Simulation summary

- Al3Ga2Se8 (C2/m): DFT-PBEsol D(E) averaged from about 0.4 eV below to about 0.4 eV above E_F 0.273 states/eV per atom, G_H 29.29 GPa, Young's modulus (Voigt–Reuss–Hill average) 76.42 GPa, ν_H 0.304, longitudinal wave speed c_L in a polycrystal 4.550 km s⁻¹, transverse elastic wave velocity in the polycrystal 2.412 km s⁻¹
- Ni2LaP2 (I4/mmm): AM05+U D(E) averaged from about 0.4 eV below to about 0.4 eV above E_F 0.430 states/eV per atom
- CuZr4In (P4/mmm): DFT-r2SCAN D(E) averaged from about 0.4 eV below to about 0.4 eV above E_F 0.802 states/eV per atom, highest zone-center phonon frequency of the computed cell 204.8 cm-1
- Co2Pt5Ni (I4/mmm): DFT-r2SCAN D(E) averaged from about 0.4 eV below to about 0.4 eV above E_F 0.758 states/eV per atom, spin polarization near E_F -39.72 %, highest zone-center phonon frequency of the computed cell 231.6 cm-1, largest on-site spin moment 2.230 μB, mixing energy relative to Ni3Co and Pt3Co in the Pm-3m structure -21.87 meV atom⁻¹
- Ta3NbS8 (R-3m), on the lattice of Ta3NbSe8: rVV10 D(E) averaged from about 0.4 eV below to about 0.4 eV above E_F 0.576 states/eV per atom
- InMn3C (Pm-3m): DFT-r2SCAN D(E) averaged from about 0.4 eV below to about 0.4 eV above E_F 0.478 states/eV per atom, spin polarization near E_F -40.37 %, largest on-site spin moment 3.240 μB
- AlB2-type manganese diboride: DFT-HSE06 D(E) averaged from about 0.4 eV below to about 0.4 eV above E_F 0.087 states/eV per atom, largest on-site spin moment 3.615 μB; vs experiment: ordered moment 2.6 μB (powder, for Mn, neutron diffraction)
- Zr2VSe5S (Cm): r2SCAN+D3(BJ) D(E) averaged from about 0.4 eV below to about 0.4 eV above E_F 0.371 states/eV per atom, spin polarization near E_F 71.96 %, highest zone-center phonon frequency of the computed cell 308.6 cm-1, largest on-site spin moment 1.395 μB, mixing energy relative to VZr2S6 and VZr2Se6 in the P-31m structure 0.363 meV atom⁻¹
- SnSiGe2 (P-4m2): DFT (LDA) D(E) averaged from about 0.4 eV below to about 0.4 eV above E_F 0.058 states/eV per atom, highest zone-center phonon frequency of the computed cell 373.0 cm-1, mixing energy relative to SiGe and SnGe in the F-43m structure 41.65 meV atom⁻¹
- Ge4S3Se3Te2 (P3m1): HISS D(E) averaged from about 0.4 eV below to about 0.4 eV above E_F 0.307 states/eV per atom
- Ti2K2F4Br3Cl (I4mm): DFT (LDA) D(E) averaged from about 0.4 eV below to about 0.4 eV above E_F 0.416 states/eV per atom, spin polarization near E_F 92.70 %, largest on-site spin moment 0.933 μB
- PbSi2Ge3 (P3m1), constrained to the SnSi2Ge3 lattice: MS-B86bl (remark: doubtful: the cell isn't fully relaxed) D(E) averaged from about 0.4 eV below to about 0.4 eV above E_F 0.189 states/eV per atom
- Ba4Ga4AlSi3 (I-42m): DFT-r2SCAN D(E) averaged from about 0.4 eV below to about 0.4 eV above E_F 0.421 states/eV per atom, highest zone-center phonon frequency of the computed cell 264.1 cm-1
- Cu3Au3Ti2ZrHf3 (Cmm2), -1.2% uniaxial deformation along [001]: HISS D(E) averaged from about 0.4 eV below to about 0.4 eV above E_F 0.395 states/eV per atom, E_strained − E_unstrained 1.150 meV atom⁻¹, tension-positive uniaxial stress -1.782 GPa
- Al2Ga2Sb3P7 (Imm2): DFT (LDA) D(E) averaged from about 0.4 eV below to about 0.4 eV above E_F 0.283 states/eV per atom
- ZnN (F-43m): LDA (VWN) D(E) averaged from about 0.4 eV below to about 0.4 eV above E_F 0.716 states/eV per atom
- L10 PdMn, biaxially strained by +1% in the (001) plane: DFT (LDA) D(E) averaged from about 0.4 eV below to about 0.4 eV above E_F 0.505 states/eV per atom, largest on-site spin moment 3.620 μB; vs experiment: unstrained PdMn (CuAuI type, P4/mmm): ordered moment 4.4 μB (for Mn, 298 K, neutron diffraction)
- Ga3In3Sc4La2 (I4/mmm): DFT-HSE06 D(E) averaged from about 0.4 eV below to about 0.4 eV above E_F 0.469 states/eV per atom, highest zone-center phonon frequency of the computed cell 229.8 cm-1
- IrCo3 (P-6m2): SOGGA11 D(E) averaged from about 0.4 eV below to about 0.4 eV above E_F 1.323 states/eV per atom, spin polarization near E_F -21.44 %, largest on-site spin moment 1.693 μB
- Ni2Ru3CoSc6 (I4mm): DFT-r2SCAN (remark: doubtful: a missing or small moment may come from starting with too little spin, or none) D(E) averaged from about 0.4 eV below to about 0.4 eV above E_F 0.417 states/eV per atom, highest zone-center phonon frequency of the computed cell 311.4 cm-1, mixing energy relative to Sc3Ru2Ni and Sc3Co2Ni in the P4/mmm structure 7.690 meV atom⁻¹
- LaY4Si2O12 (C2/m): DFT-HSE06 D(E) averaged from about 0.4 eV below to about 0.4 eV above E_F 0.393 states/eV per atom
- Bi2AgNi (P-3m1): r2SCAN+rVV10 D(E) averaged from about 0.4 eV below to about 0.4 eV above E_F 0.385 states/eV per atom
- Ag4Pt4Pd (I4/mmm): DFT-r2SCAN D(E) averaged from about 0.4 eV below to about 0.4 eV above E_F 0.695 states/eV per atom, highest zone-center phonon frequency of the computed cell 177.1 cm-1, mixing energy relative to Pd5Ag4 and Pt5Ag4 in the I4/mmm structure 7.698 meV atom⁻¹
- Bi3Ni2In4Ag2Sb (C2): DFT-PBEsol D(E) averaged from about 0.4 eV below to about 0.4 eV above E_F 0.463 states/eV per atom
- B7AlN4P4 (P3m1): DFT (LDA) D(E) averaged from about 0.4 eV below to about 0.4 eV above E_F 0.026 states/eV per atom
- Ga6CuCdCa2 (C222): DFT-HSE06 D(E) averaged from about 0.4 eV below to about 0.4 eV above E_F 0.223 states/eV per atom, highest zone-center phonon frequency of the computed cell 245.0 cm-1, mixing energy relative to CaCdGa3 and CaCuGa3 in the I-4m2 structure -8.753 meV atom⁻¹
- PdFe5Pt2 (I4/mmm): vdW-DF-cx D(E) averaged from about 0.4 eV below to about 0.4 eV above E_F 0.957 states/eV per atom, spin polarization near E_F -54.99 %, largest on-site spin moment 2.792 μB
- Mn4CN (Fdd2): DFT (LDA) D(E) averaged from about 0.4 eV below to about 0.4 eV above E_F 1.074 states/eV per atom, spin polarization near E_F 12.14 %, largest on-site spin moment 1.955 μB
- Cu7FeCo2 (Pm): AM05 D(E) averaged from about 0.4 eV below to about 0.4 eV above E_F 0.642 states/eV per atom, spin polarization near E_F -45.04 %, largest on-site spin moment 2.454 μB
- CaTi2Ir3 (P4/mmm): DFT (LDA) D(E) averaged from about 0.4 eV below to about 0.4 eV above E_F 0.647 states/eV per atom
- Al2Ti (P63/mmc): HSEsol+SOC (remark: doubtful: the average over energy may be far from the value at the Fermi level itself, and can even change the other way) D(E) averaged from about 0.4 eV below to about 0.4 eV above E_F 0.280 states/eV per atom
- Nb2Hf2TiTaSi4 (P2/m): SCAN+rVV10 D(E) averaged from about 0.4 eV below to about 0.4 eV above E_F 0.368 states/eV per atom, mixing energy relative to TaTiNb4Si4 and TaTiHf4Si4 in the P4/m structure -7.230 meV atom⁻¹